Computed values

Calculations on PdAg5 (space group R32) with EAM (force field) (remark: without LO-TO splitting) yield a maximum zone-center phonon frequency (no LO-TO splitting) of 177 1/cm.
With vdW-DF-cx, we obtain for Cd5Se4Te (space group R3m) a formation energy per atom of -0.5 eV/atom.
With mBJ, we obtain for Pt3Ti3Ge2Si (space group I-4m2) (remark: doubtful) a CBM effective mass of 0.58 m0.
Calculations on In2Mg2Sr (space group I4/mmm) with PET-MAD-S 1.6 (machine-learned potential) (remark: doubtful: it relaxed to a cell whose proportions differ from the given one's by over 8%) yield a lowest optical phonon frequency at Γ (imaginary shown as negative) of -29.48 1/cm.
Calculations on SnGeS4 (space group P21) with r2SCAN+SOC yield a formation energy per atom of -0.3 eV/atom.
Calculations on Al2Cu3Y (space group Cmmm) with PBEsol yield a lowest optical phonon frequency at Γ (imaginary shown as negative) of 97.95 1/cm, a λe-ph of 0.298 and an electron mean free path at 300 K of 10.62 nm.
With TM, we obtain for Pd3Te2 (space group R32) a near-Fermi-level density of states (DOS, window half-width ≈ 0.4 eV) of 0.357 states/eV per atom.
With HSE06, we obtain for ZnCoHf (space group Cmcm) (-0.75% strain applied along the [100] axis) a near-Fermi-level density of states (DOS, window half-width ≈ 0.2 eV) of 0.355 states/eV per atom, a strain energy of 0.405 meV atom⁻¹ and a uniaxial stress (tension positive) of -1.283 GPa.
Calculations on ScZrTi2Bi2 (space group I4mm) with r2SCAN yield a near-Fermi-level density of states (DOS, window half-width ≈ 0.2 eV) of 0.775 states/eV per atom.
With LDA+SOC, we obtain for CsCl-type InPd (+2.25% strain applied along the [111] axis) (remark: without LO-TO splitting) a maximum zone-center phonon frequency (no LO-TO splitting) of 156 1/cm.
Calculations on Pb3Zn2STe4 (space group Cm) with r2SCAN yield a formation energy per atom of -0.4 eV/atom.
With PBEsol, we obtain for HfNi3 (space group Pm-3m) (remark: doubtful: the average over energy may be far from the value at the Fermi level itself, and can even change the other way) a near-Fermi-level density of states (DOS, window half-width ≈ 0.2 eV) of 0.547 states/eV per atom.
Calculations on Ba2Sb2O7 (space group Imma) with HSE06 yield a lowest optical phonon frequency at Γ (imaginary shown as negative) of 38.18 1/cm.
With BLYP, we obtain for FeTiTe (space group F-43m) a calculated band-gap energy of 1.0 eV.
With r2SCAN-L, we obtain for GaIn2AsP2 (space group I-4m2) a volume of 25 Å³ per atom.
Calculations on AuCuGa2O4 (space group P-6m2) with MACE-MPA-0 (machine-learned potential) yield a Voigt–Reuss–Hill shear modulus of 45.69 GPa, a VRH Young's modulus of 122.4 GPa, a c11 of 182.4 GPa, a c12 of 72.92 GPa, a c13 of 85.42 GPa and a c33 of 337.4 GPa.
Calculations on Ag4Cd2InGa (space group Cmmm) with PBEsol (remark: without LO-TO splitting) yield a maximum zone-center phonon frequency (no LO-TO splitting) of 164 1/cm.
Calculations on WHf4 (space group I4/m) with PET-OMat-S (machine-learned potential) yield a volume of 21 Å³ per atom.
When Al2GaN3 (alloy, P63mc) is measured, the band gap is 4.87 eV (film, optical transmittance and reflectance). Calculations on Al2GaN3 (space group Imm2) (9 GPa) with HSE06 yield a calculated band-gap energy of 4.6 eV.
With BEEF-vdW, we obtain for rock-salt CaSe (space group Fm-3m) a volume of 27 Å³ per atom.
With PBEsol, we obtain for SnNbZr (space group I4/mmm) (biaxially strained by +1% in the (110) plane) a near-Fermi-level density of states (DOS, window half-width ≈ 0.2 eV) of 0.575 states/eV per atom, a strain energy of 4.237 meV atom⁻¹ and an average in-plane stress (σxx + σyy)/2 (tensile > 0) of 3.182 GPa.
Calculations on Ti2ZrSe6 (space group R-3) with rVV10 yield a lowest optical phonon frequency at Γ (imaginary shown as negative) of 70.27 1/cm.
With PBEsol, we obtain for NbTiSrBaO6 (space group F-43m) (remark: without LO-TO splitting) a maximum zone-center phonon frequency (no LO-TO splitting) of 759 1/cm.
Calculations on Rb2Ca2AsSb (space group P4mm) with PBEsol yield a calculated band-gap energy of 1.5 eV.